DFT results

Ag18CuN6Se5O18 [P3] was studied in DFT-r2SCAN (remark: the magnetic order is undecided), where its largest site-resolved magnetic moment equals 0.86 μB, its magnetization equals 0.08 T and its energy gain of the FM state over the most stable alternative spin configuration equals 2 meV per magnetic atom.
Within DFT-r2SCAN, Al4CO4 (aluminium tetraoxycarbide) [Cmc2_1] is found to have a G-modulus of 73 GPa and a tensile modulus of 186 GPa.
CaLa2S2F4 [I4/mmm] was studied in DFT-r2SCAN, where its magnetization M equals 0.00 μ_B/atom.
Experiment gives UN (NaCl type) an ordered moment of 0.75 μB (for U). UN (uranium mononitride) [R-3m] was studied in DFT-r2SCAN, where its largest site-resolved magnetic moment equals 1.55 μB, its magnetization equals 0.00 T, its unsigned degree of spin polarisation at EF equals 0.00 % and its energy gain of the FM state over the most stable alternative spin configuration equals -16 meV per magnetic atom.
A (0 0 1)-oriented surface of LiIn(CN2)2 [Pbcn] was studied in the study of adsorption in HSE06 (starting from r²SCAN's structures), where its adsorption energy E_ads of H at the HSE06 level equals 0.56 eV.
Ba8Sr23LuO32 [P4/mmm] was studied in DFT-r2SCAN, where its E_form equals -2.88 eV/atom.
Bi3Ta12SbO36 [Cm] was studied in r²SCANh, where its magnetization M equals 0.00 μ_B/atom.
The (100) surface of YNb31N32 [Pm-3m] was studied in DFT-r2SCAN (remark: perhaps lowered by a distortion), where its surface energy σ equals 1.15 J m-2.
HAs3O6 [P2_1/c] was studied in DFT-HSE06, where its magnetization M equals 0.00 μ_B/atom.
GdThTe6 [Amm2] was studied in DFT-r2SCAN, where its formation energy ΔEcp relative to the most competing phases equals 20 meV/atom and its D(EF) equals 0.22 per eV per atom.
Y16Al15MoO48 [P-1] was studied in r²SCAN0, where its volume equals 10.2 Å³/atom.
Within r²SCAN+rVV10, TiSnSb [Fddd] is found to have a magnetization M of 0.00 μ_B/atom.
A (2 2 1)-oriented surface of L12 PaIr3 was studied in DFT-r2SCAN, where its surface energy σ equals 2.55 J m-2.
Zn3SeS2 [P3m1] was studied in a fit to the RPA's screening (on r²SCAN's bands), where its screening wavenumber equals 1.26 Å⁻¹.
α-PbF2 [Pnma] was studied in derived from HSE06+D3, and from the study of self-trapping (r²SCAN, with the carrier's self-interaction removed), with any spin-orbit correction, where its computed Eg (incl. any SOC shift) − STH level depth equals 2.54 eV.
TaO (tantalum(II) oxide) [Pm-3m] was studied in DFT-r2SCAN, where its bulk modulus equals 283 GPa.
A (1 0 1)-oriented surface of orthorhombic Ni4Nb2O9 [Pbcn] was studied in r²SCAN+U+rVV10, where its surface energy σ equals 1.62 J m-2.
Er4RuHg [F-43m] was studied in r²SCAN+rVV10, where its bulk modulus equals 74 GPa.
ordered GeTe0.8S0.2 [Imm2] was studied in r²SCAN+rVV10, where its magnetization M equals 0.00 μ_B/atom.
A (11-23)-oriented surface of Ti3Ru4Si [R-3m] was studied in DFT-r2SCAN, where its WF equals 4.13 eV.
As measured, SnO2 (P42/mnm) has an ionisation energy of 8.6 eV and an electron affinity of 4.8 eV. Within r²SCAN+rVV10, the (110) surface of rutile SnO2 [P42/mnm] is found to have a semilocal ionisation potential IP = E_vac − EV of 8.29 eV and a semilocal electron affinity χ = E_vac − EC of 6.47 eV.
ScAu2In [Fm-3m] (compare: mixture) was studied in BEEF-vdW, where its energy of formation ΔEf at the BEEF-vdW level equals -0.586 eV/atom, its BEEF-vdW ensemble standard deviation of the formation energy equals 0.117 eV/atom, its ensemble uncertainty of the reaction energy for formation from the competing phases equals 28 meV/atom and its fraction of the ensemble in which it is lower in energy than the mixture of competing phases equals 59 %.
MgB4 (magnesium tetraboride) [Pnma] was studied in a search for surface states (r²SCAN) (remark: may differ on a face or cut of like energy), where its computed energy depth to which empty surface states extend into the bandgap equals 0.36 eV, its computed energy by which filled surface states extend into the bandgap equals 0.00 eV and its computed total in-gap energy width of surface states equals 0.36 eV.
Within DFT-PBEsol, Ba2Ag3In [Cm] is found to have a bulk modulus of 40 GPa.
Within r²SCAN+U, orthorhombic aluminium molybdate (element: O) is found to have an E_f(V_O) at the surface of 3.94 eV.
Within DFT-HSE06, MgAl6O10 [Cm] is found to have a computed VBM–CBM gap of 5.53 eV.
Within r²SCAN+rVV10, a (1 1 0)-oriented surface of Ca2TiO4 [I4/mmm] (remark: may be polar) is found to have a surface energy σ of 2.89 J m-2.
Within r²SCAN+rVV10, Sc3TiO [Pm-3m] (treated as non-magnetic) is found to have a ρ of 3.79 g/cc, a cohesion energy of 5.25 eV/atom and a D(EF) of 1.825 per eV per atom.
In experiments on PtTl2 (I4/mcm), the volume is 21.58 Å³/atom (diffraction). PtTl2 [I4/mcm] was studied in r²SCAN+rVV10, where its volume equals 22.0 Å³/atom.
spinel ZnGa2O4 [Fd-3m] was studied in r²SCAN+U, scaled to measurement, where its photoluminescence (PL) emission energy of divalent manganese from r2SCAN with a Hubbard U correction equals 2.48 eV.
Ba2ZnAs2 [Ibam] was studied in derived from HSE06, and from the study of doping limits (r²SCAN, against HSE06's band edges), where its separation of the n-type and p-type Fermi-level pinning energies equals 1.28 eV.
Within DFT-r2SCAN, a (0 6 1)-oriented surface of Tb2Ni2In [Cmmm] (treated as non-magnetic) is found to have a WF of 3.43 eV.